Benchmark for tetragonal Mn2As (P4/nmm)

Lattice constant c. Calculations give 6.32 Å with GGA-PBE. Experiment gives 6.25 Å (Cu2Sb type), 6.278 Å (Cu2Sb type), 6.28 Å (tetragonal Cu2Sb-type) and 6.265 Å (C38).

Volume. Calculations give 13.79 Å³/atom with SevenNet-l3i5 (machine-learned potential) and 13.75 Å³/atom with GGA-PBE. In the lab it is 14.86 Å³/atom (diffraction).

Lattice constant a. Calculations give 3.609 Å with GGA-PBE. In the lab it is 3.769 Å (Cu2Sb type), 3.76 Å (Cu2Sb type), 3.78 Å (tetragonal, powder, 298 K, x-ray diffraction) and 3.785 Å (C38).